Calculated properties

When K$_{2}$NbBiO$_{6}$ in R3 is calculated with MACE-MPA-0 (machine-learned potential), the V/N is 16.9 Å³ per atom.
When NiAs-type TiS (-0.5% uniaxial strain along [0001]) is calculated with GGA-PBE, the V/N is 14.8 Å³ per atom. In experiments on unstrained TiS (P63/mmc), the volume is 15.18 Å³/atom (diffraction).